First-principles data

## C15 HfZn2 in Fd-3m, no. 227
hybrid DFT (HSE06) results
ΔHf: -0.23 eV/atom

## spinel cadmium iron oxide in Fd-3m, no. 227
vdW-DF3-opt2 results
ΔHf: -1.29 eV/atom
experimental value: formation enthalpy = -1065 kJ/mol (298 K)

## BaEu2ZnO5 in Pnma, no. 62
revPBE results
m_spin(Eu): 6.05 μB

## CuAs2O4 in P42/mbc
hybrid DFT (HSE06) results
m_spin(Cu): 0.76 μB

## Ni3V2O8 in Cmce
DFT (r2SCAN) results
bulk modulus B0: 146 GPa
experimental value: bulk modulus = 139 GPa (orthorhombic, kagome staircase, 298 K, third-order Birch-Murnaghan fit, hydrostatic data to 7.6 GPa, high-pressure powder XRD)

## Cu4O3 in I41/amd
optB88-vdW results
cell parameter a: 5.886 Å
cell length c: 9.898 Å
experimental value: a = 5.837, c = 9.932 Å

## hexagonal close-packed osmium
DFT-PBE results
volume per atom: 14.3 A^3/atom
experimental value: volume = 13.99 Å³/atom (diffraction)

## Bi2Ge3O9 in P63/m, no. 176
LAK results
ΔHf: -1.69 eV/atom

## Zn2P2S6 in C2/m, on the r2SCAN+rVV10 structure
r²SCAN+rVV10 with independent particles and HSE06's gap, where absorption reaches 1 per μm results
remark: by direct transitions alone, 0.46 eV above the indirect gap
calculated opt. band gap: 3.64 eV
experimental value: band gap = 3.5 eV

## rutile plumbic oxide
DFT-PBEsol results
volume per atom: 14.2 A^3/atom
experimental value: volume = 13.88 Å³/atom (diffraction)

## spinel cadmium indium oxide in Fd-3m, no. 227, on the r2SCAN structure
G₀W₀@r²SCAN results
calculated band gap: 2.74 eV

## skutterudite LaRu4P12
hybrid DFT (HSE06) results
net spin moment: 0.00 μB per atom

## BaGa2Ge2O8 in P21/c
DFT (r2SCAN) results
ΔHf: -2.21 eV/atom

## zirconium tin carbide MAX phase
DFT (LDA) results
volume per atom: 17.2 A^3/atom

## pseudobrookite magnesium dititanate
DFT (r2SCAN) results
ΔHf: -3.26 eV/atom
experimental value: formation enthalpy = -2509 kJ/mol, or -3.251 eV/atom (298 K, NIST-JANAF thermochemical tables)

## PdCrO2 in R-3m, no. 166
BLYP results
volume per atom: 11.9 A^3/atom